[LDA] hexagonal LaCl3 (space group P63/m): volume per atom = 24.9 Å^3/atom
[r2SCAN] CaO6SrTi2 (space group P4/mmm): volume per atom = 11.7 Å^3/atom
[r2SCAN] 3R-AgInO2: volume per atom = 14.8 Å^3/atom; vs expt.: volume 14.63 Å³/atom (diffraction)
[MACE-MPA-0 (machine-learned potential)] Al2AsP (space group Cm), at 3 GPa: volume per atom = 21.3 Å^3/atom
[PBEsol] Hg2S4SeZn3 (space group R3m): volume per atom = 22.2 Å^3/atom
[PBE+D3(BJ)] RbSnClI2 (space group P4/mmm), at 4 GPa: volume per atom = 36.5 Å^3/atom
[r2SCAN] AlBN2 (space group P-4m2), -1.2% biaxial strain in the (001) plane: volume per atom = 7.9 Å^3/atom
[PBEsol] Br2N2Sr2Ti (space group I4/mmm), +1.6% uniaxial strain along [001]: volume per atom = 19.8 Å^3/atom
[PET-OMat-S (machine-learned potential)] MoO5W (space group Amm2): volume per atom = 14.1 Å^3/atom
[PBEsol] hexagonal NiSe (space group P63/mmc): volume per atom = 14.7 Å^3/atom; vs expt.: volume 15.51 Å³/atom (diffraction)
[PET-OMat-S (machine-learned potential)] Ge5Se4Te (space group C2/m): volume per atom = 23.7 Å^3/atom
[PBE] calcite-type CFeO3: volume per atom = 9.8 Å^3/atom; vs expt.: volume 9.75 Å³/atom (diffraction)
[SevenNet-0 (machine-learned potential)] O4ScTa (space group P21), +4.5% biaxial strain in the (100) plane: volume per atom = 11.8 Å^3/atom
[optB88-vdW] Li2AuSn (space group F-43m), at 1.5 GPa: volume per atom = 17.3 Å^3/atom; vs expt.: Li2AuSn (F-43m) at ambient pressure: volume 16.68 Å³/atom (diffraction)
[Tersoff (force field)] SiGe7 (space group Pmm2), +1% biaxial strain in the (100) plane: volume per atom = 22.6 Å^3/atom
[rigid-ion Morse (force field)] MgO4Zn3 (space group Cm), at 2.5 GPa: volume per atom = 11.5 Å^3/atom
[SevenNet-l3i5 (machine-learned potential)] NbO10Ta3 (space group Amm2): volume per atom = 17.9 Å^3/atom
[GFN1-xTB (tight binding)] Ge2Si (space group I4/mmm) (remark: doubtful: it relaxed to a cell whose proportions differ from the given one's by over 8%): volume per atom = 21.1 Å^3/atom
[MACE-MPA-0 (machine-learned potential)] MgO4Sn2Zn (space group Pm): volume per atom = 15.6 Å^3/atom
[PBE] BaO9Ru3Sr2 (space group P4/mmm): volume per atom = 12.7 Å^3/atom
[GFN1-xTB (tight binding)] Ge: volume per atom = 24.4 Å^3/atom; vs expt.: volume 22.63 Å³/atom (diffraction)
[PET-OMAD-S+D3(BJ) (machine-learned potential)] Be2STe (space group P-4m2): volume per atom = 17.4 Å^3/atom
[PBEsol] Hf2N3V (space group P-3m1), -2.4% biaxial strain in the (11-20) plane: volume per atom = 10.2 Å^3/atom
[PW91] CdSe (space group Fm-3m), +2.4% uniaxial strain along [111]: volume per atom = 23.7 Å^3/atom; vs expt.: unstrained CdSe (P63mc): volume 28.05 Å³/atom (diffraction)
[LDA] AlCu2Ni (space group P2/m), +2.4% biaxial strain in the (010) plane: volume per atom = 11.6 Å^3/atom
[r2SCAN] Tl6Sb5Bi (space group P-4m2): volume per atom = 38.1 Å^3/atom
[r²SCAN+rVV10] Ba2TiPbO6 (space group Amm2), -3% uniaxial strain along [100]: volume per atom = 14.3 Å^3/atom
[rev-vdW-DF2] PbSe (space group I4/mmm): volume per atom = 29.3 Å^3/atom; vs expt.: PbSe (Fm-3m): volume 28.71 Å³/atom (diffraction)
[PBE] LaYRh6Sn4 (space group P6/mmm): volume per atom = 20.2 Å^3/atom
[MACE-MPA-0+D3(BJ) (machine-learned potential)] MgSnN2 (space group P3m1): volume per atom = 14.1 Å^3/atom
[PET-MAD-S 1.6 (machine-learned potential)] K2TaNbO6 (space group Pm), -1.5% biaxial strain in the (001) plane: volume per atom = 12.8 Å^3/atom
[PBE+D3(BJ)] WMoS2Se2 (space group Pm), -1.5% biaxial strain in the (001) plane: volume per atom = 18.1 Å^3/atom